Benchmark for BaHoFe2O5 (P4/mmm)

Volume: expt.: 12.95 Å³/atom (diffraction) | calculated: GGA-PBEsol 12.17 Å³/atom; r²SCAN 12.58 Å³/atom; GGA-PBE 12.8 Å³/atom